Computed values

## MgCdZn₄O₆ (Cm)
PBE+D3(BJ) results
calculated energy band gap: 0.82 eV

## rock-salt lithium hydride, +3% axial strain along [110] at fixed cross-section
DFT-LDA results
calculated energy band gap: 2.52 eV

## ordered Mg₀.₅Zn₀.₅O (Pmn2₁), +1.6% (001) biaxial strain, out-of-plane dimension fixed
HSE06@PBE results
calculated energy band gap: 3.43 eV
experiment: Mg0.5Zn0.5O (alloy): band gap 4.5 eV (film, metastable solid solution)

## bulk Janus 3R-MoSSe, +2% (0001) biaxial strain, out-of-plane dimension fixed
DFT (PBE) results
calculated energy band gap: 0.64 eV
experiment: MoSSe (Janus 1H monolayer, P3m1): optical gap 1.75 eV (monolayer, 77 K, photoluminescence)